Simulation summary

At the DFT (PBEsol) level, Hf1 In5 Pt1 (P4/mmm) (remark: without LO-TO splitting) shows a highest zone-center phonon of 172 cm⁻¹.

At the rev-vdW-DF2 level, Hf1 S8 Ti1 V1 Zr1 (P2/m) shows a formation energy of -1.43 eV per atom.

At the hybrid DFT (HSE06) level, Al3 Pt1 Ti2 (P63/mmc) shows a calculated band gap of 0.00 eV.

At the DFT (r2SCAN) level, Ru6 Ti5 (Immm) (-2% biaxial strain in the (100) plane) shows a density of states within about 0.4 eV of the Fermi level of 0.649 states/eV per atom, an energy relative to the unstrained cell of 13.52 meV/atom and a mean in-plane stress, positive in tension of -6.969 GPa.

According to DFT (r2SCAN), C4H10Cl2N6O4Zn (P21/c) (at 8 GPa) has a lattice constant a of 7.793 Å, a lattice constant b of 6.986 Å, a lattice constant c of 10.86 Å, a density of 2.506 g/cm³, a mean distance to the nearest neighbour of 1.197 Å and a shortest distance from H to its first shell of neighbours of 1.009 Å. Experimentally, C4H10Cl2N6O4Zn (P21/c) has a = 8.02, b = 7.26, c = 11.54 Å (X-ray diffraction, on the paper's own axes).

At the DFT (PBEsol) level, Al2 As1 Ga1 P2 (I4mm) (+0.5% biaxial strain in the (110) plane) shows a volume of 17.0 Å³ per atom.

At the hybrid DFT (HSE06) level, O1 Se1 Ti1 (P31) (on the lattice of GeSeO) shows a calculated band gap of 2.07 eV.

According to MN15-L, Au2 Cr1 (I4/mmm) has a magnetic moment of 0.00 μB per atom.